First-principles data

TPSS gives KICl2 [R-3m] a calculated minimum direct band gap of 2.558 eV.
optB88-vdW gives rock-salt TiN a V/N of 9.6 Å³ per atom. Measurements on TiN (Fm-3m) find a volume of 9.49 Å³/atom (diffraction).